Calculated properties

[WC] ErAs (Fm-3m) (remark: not the ground state; doubtful: the run may have ended in a false, metastable or unconverged electronic or spin state): density of states within about 0.2 eV of the Fermi energy = 8.558 states/eV per atom, mean Fermi speed = 0.359 10⁵ m/s, DOS spin polarization near E_F = -95.66 %
[MACE-MPA-0 (machine-learned potential)] Ge₂TaTi (Pmm2), biaxial ε_∥ = -2%, (100) plane: atomic volume = 16 A^3/atom
[GGA-PBEsol] C₇GeSi₈ (Pm), uniaxial [010] strain of +1.5%, laterally clamped: ⟨d_NN⟩ = 1.919 angstrom, smallest first-neighbour distance of germanium = 2.195 angstrom, maximum first-shell Ge–neighbour separation r_max = 2.245 angstrom
[PBE0@PBE] O₂W, 2D slab: CBM depth below vacuum = 4.3 eV
[GW (G0W0@PBE)] GeSi₂ (P3̄m1), +3.6% (0001) biaxial strain, out-of-plane dimension fixed: calculated minimum direct band gap = 1.021 eV
[rev-vdW-DF2] ordered PdSe₁.₅S₀.₅ (Pc) (remark: doubtful): density of states within about 0.4 eV of the Fermi energy = 0.255 states/eV per atom
[GGA-PBE] face-centered cubic Mo: density of states within about 0.2 eV of the Fermi energy = 1.288 states/eV per atom, mean Fermi speed = 5.291 10⁵ m/s, energy relative to the body-centred cubic (bcc) structure = 420.6 meV/atom
[GGA-PBEsol] orthorhombic O₄PV (Cmcm), spin-paired calculation: lattice parameter a = 5.463 angstrom, b-axis length = 7.880 angstrom, cell parameter along the c axis = 5.540 angstrom, crystal density = 4.064 g cm⁻³, ⟨d_NN⟩ = 1.607 angstrom; vs observed: O4PV (Cmcm): a = 5.232, b = 7.774, c = 6.285 Å (X-ray diffraction, on the paper's own axes)
[r2SCAN+rVV10] CNZr₂ (P3̄m1): density of states within about 0.4 eV of the Fermi energy = 0.220 states/eV per atom
[GGA-PBE] Zn3Ge (I4/mmm): atomic volume = 16 A^3/atom
[CHGNet 0.3.0 (machine-learned potential)] LaNi₃ (R3̄m), biaxial ε_∥ = -1%, (0001) plane: atomic volume = 15 A^3/atom; vs observed: unstrained LaNi3 (R-3m): volume 15.56 Å³/atom (diffraction)
[PBE+D3(BJ)] ferruccite (BF₄Na): calculated E_gap = 8.0 eV
[GGA-PBE] Br₃Cl₃LaY (P6̄), biaxial ε_∥ = +2.25%, (0001) plane: atomic volume = 29 A^3/atom
[revTPSS] NiBe (Pm-3m): compression modulus = 197 GPa
[GGA-PBEsol] Bi₂CsF₈Rb (P2/m), biaxial ε_∥ = -1%, (010) plane (remark: doubtful): harmonic mean of the directional hole effective masses = 1.972 m0
[HSE] PbGeO2, sheet: calculated minimum direct band gap = 3.698 eV
[GGA-PBE] Cd₅HgSe₈Zn₂ (P3m1), ε_[0001] = -1%, uniaxial: strain energy per atom = 0.616 meV/atom, σ_uniaxial (tensile > 0) = -0.637 GPa
[GGA-PBE] B3AlP3Sb (Amm2): atomic volume = 15 A^3/atom
[WC] C, sheet, -0.8% biaxial strain in its plane: softest optical mode frequency at q = 0 (negative if unstable) = 875.2 cm-1
[GGA-PBEsol] LuNbO₄ (P4̄m2) (remark: doubtful): harmonic mean of the directional hole effective masses = 1.348 m0
[GW (G0W0@PBEsol)] Ge₄S₂SeTe (Pm), biaxial ε_∥ = +2%, (001) plane: calculated E_gap = 0.6 eV
[PET-MAD-S 1.6 (machine-learned potential)] ordered Hg₀.₈Zn₀.₂S (R3m): compression modulus = 57 GPa
[GGA-PBEsol] Ge₃HfS₉Sn₂ (Cmmm): atomic volume = 25 A^3/atom
[SevenNet-l3i5 (machine-learned potential)] NiFe (R-3m): relative total energy (P4/mmm phase taken as zero) = 64.15 meV/atom
[GGA-PBEsol] C₆Si₅Sn (Pm): smallest first-neighbour distance of carbon = 1.835 angstrom, maximum first-shell C–neighbour separation r_max = 2.133 angstrom
[GGA-PBEsol] Hf₂N₃Ti₂ (R3m): crystal density = 9.994 g cm⁻³, ⟨d_NN⟩ = 2.150 angstrom, lattice parameter a = 3.080 angstrom, cell parameter along the c axis = 30.01 angstrom, average distance from the Ti site to the atoms in its nearest-neighbour shell = 2.124 angstrom
[HSEsol] InSbSe3 (R3m), -1.5% biaxial strain in the (0001) plane: calculated E_gap = 0.8 eV; vs observed: unstrained InSbSe3 (Pnma): band gap 0.92 eV (optical measurement)
[GFN1-xTB (tight binding)] ordered W₀.₅Mo₀.₅Se₂ (P3̄m1), at 3 gigapascals: atomic volume = 18 A^3/atom
[RPBE] face-centered cubic Co: c12 = 149.0 GPa, c44 = 130.3 GPa, highest spin magnetic moment among all atomic sites = 1.762 μ_B, ν_VRH = 0.286, polycrystalline longitudinal sound velocity = 5.971 km s⁻¹, transverse wave speed c_T in a polycrystalline solid = 3.269 km s⁻¹; vs observed: C12 160 GPa (298 K), C44 92 GPa (298 K), Poisson's ratio 0.337 (β (fcc), 298 K); Co (P63/mmc): transverse speed of sound 3000 m/s; Co (cubic close-packed (fcc), nanocrystalline, Fm-3m): ordered moment 1.8 μB (film, 21.6 nm, for Co, 300 K, SQUID magnetometry); Co (fcc + hcp): longitudinal speed of sound 5.749 km/s (polycrystal, cast, mixed 33% fcc and 67% hcp)
[PBE+U] Li4VF8 (P2): atomic volume = 12 A^3/atom
[SevenNet-l3i5 (machine-learned potential)] ErPbZn (F4̄3m), biaxial ε_∥ = +3%, (001) plane (remark: not the ground state): atomic volume = 25 A^3/atom
[GGA-PBE] HfMo₃N₄ (P2/m), biaxial ε_∥ = -2%, (001) plane: atomic volume = 10 A^3/atom